r2SCAN+D3(BJ) gives trigonal Ga2Mg2S5 (P-3m1, trigonal) an energy of formation of -1.28 eV per atom.
r2SCAN predicts that trigonal CoHgCsH6 (P312, trigonal) (P = 3 GPa) has a volume of 12.7 Å³ per atom.
HSE06+D3(BJ) gives Ta4SeS11 (Pm) a calculated smallest direct gap of 0.711 eV.
r2SCAN+rVV10 gives tetragonal Zn3Ni4Mg (P4/mmm, tetragonal) a calculated band gap of 0.00 eV.
BEEF-vdW gives orthorhombic NbZr3Si2 (Cmcm, orthorhombic) a calculated band gap of 0.00 eV.
LDA predicts that wurtzite GaAs (P63mc) has an onset of strong absorption (10 per μm) of 2.018 eV, a reflectance at 589 nm of 40.40 %, a refractive index at 589 nm of 4.408, an extinction coefficient at 589 nm of 0.580, a refractive index at 193 nm of 1.034 and an extinction coefficient at 193 nm of 2.667. When GaAs (zincblende, F-43m) is measured, the refractive index is 3.3 (300 K).
HISS gives CuCo2Al3 (I4/mmm) a density of states within about 0.4 eV of the Fermi level of 0.268 states/eV per atom.
PET-OMAD-S (machine-learned potential) predicts that monoclinic Sn2CdMgCs4 (Cm, monoclinic) has a volume of 44.2 Å³ per atom.
PET-MAD-S 1.6 (machine-learned potential) predicts that MgCdHg2Se4 (P-1) (-1.2% biaxial strain in the (010) plane) has a volume of 26.8 Å³ per atom.
PET-OMat-S (machine-learned potential) gives orthorhombic Pd3BaGe (Imma, orthorhombic) a volume of 22.5 Å³ per atom.
PBEsol predicts that cubic FeRbCl3 (Pm-3m, cubic) (-0.75% [001] uniaxial strain) has a density of 3.602 g/cm³, a mean distance to the nearest neighbour of 2.622 Å, a shortest distance from Rb to its first shell of neighbours of 3.425 Å, a longest distance from Rb to its first shell of neighbours of 3.442 Å and a mean transverse strain of 0.227 %.
PBEsol predicts that rhombohedral GaBN2 (R3m, rhombohedral) has a transverse speed of sound in a polycrystal of 5.051 km/s and an elastic Debye temperature of 817.9 K.
r2SCAN predicts that Hg3ZnS2Se2 (P3m1) (+0.5% uniaxial strain along [1-100]) has a mean transverse strain of -0.188 %.
HSE06 predicts that cubic Rh7Au (Fm-3m, cubic) has a volume of 14.0 Å³ per atom.
HSE06 predicts that cubic barium hexafluorostannate (Fm-3m, cubic) ((111)-plane biaxial strain: +0.8%) has a mean electron mass of 0.68 electron masses.
PBEsol gives Ac2HfN2Se2 (I4/mmm) (on the lattice of Ac2HfN2S2) a calculated band gap of 0.81 eV.
PBEsol gives rhombohedral Cu2Pt3 (R-3m, rhombohedral) a volume of 13.7 Å³ per atom.
HSE06 predicts that 2H-VTe2 (P63/mmc) has a largest spin moment on one atom of 1.493 μB.
OFR2 predicts that hexagonal HfTe (P63/mmc, hexagonal) has an energy of formation of -0.66 eV per atom.
r2SCAN predicts that Au2Al2SeTe3 (C2) has a hole mass (harmonic mean over directions) of 0.193 m_e.
rVV10 predicts that rhombohedral ZrTeBrI (R3m, rhombohedral) (remark: without LO-TO splitting) has a top optical phonon of 233 cm⁻¹.
DD-r2SCANH predicts that trigonal MnYCsCl6 (P-31m, trigonal) has a largest spin moment on one atom of 4.641 μB.
LDA predicts that orthorhombic germyl chloride (Cmc21, orthorhombic) ((001)-plane biaxial strain: -2%) (remark: doubtful) has a hole mass (harmonic mean over directions) of 1.539 m_e.
PBEsol gives Au6AgAl2 (Fmmm) a density of states within about 0.2 eV of the Fermi level of 0.259 states/eV per atom.
r2SCAN+D3(BJ) gives triclinic C12H4N2Se2 (P-1, triclinic) (remark: doubtful) a hole mass (harmonic mean over directions) of 2.995 m_e.
LDA gives IrCu3 (C2/m) a density of states within about 0.2 eV of the Fermi level of 0.676 states/eV per atom and a mean Fermi velocity of 3.807 10⁵ m/s.
mTASK gives trigonal CaBSbO5 (P3121, trigonal) (remark: doubtful) a hole mass (harmonic mean over directions) of 1.611 m_e.
PBEsol+SOC gives hexagonal AlCoTi (P-62m, hexagonal) a net moment of 0.03 μB per atom.
r2SCAN gives trigonal Ag4Au5Sb (P3m1, trigonal) a volume of 20.5 Å³ per atom.
r2SCAN predicts that cubic perovskite lead metastannate has a calculated smallest direct gap of 3.300 eV. In the lab, PbSnO3 (Fd-3m) shows a band gap of 2.8 eV (powder, UV-vis diffuse reflectance).
r2SCAN+D4 predicts that rhombohedral ZnCaAsI (R-3m, rhombohedral) (+3.6% [1-100]/[0001] shear strain) has a calculated band gap of 1.06 eV.
PBEsol+DMFT gives trigonal CoTeBr (P3m1, trigonal) a largest lasting moment of a d shell in the paramagnet of 0.000 μB and a largest instantaneous moment of a d shell of 1.359 μB.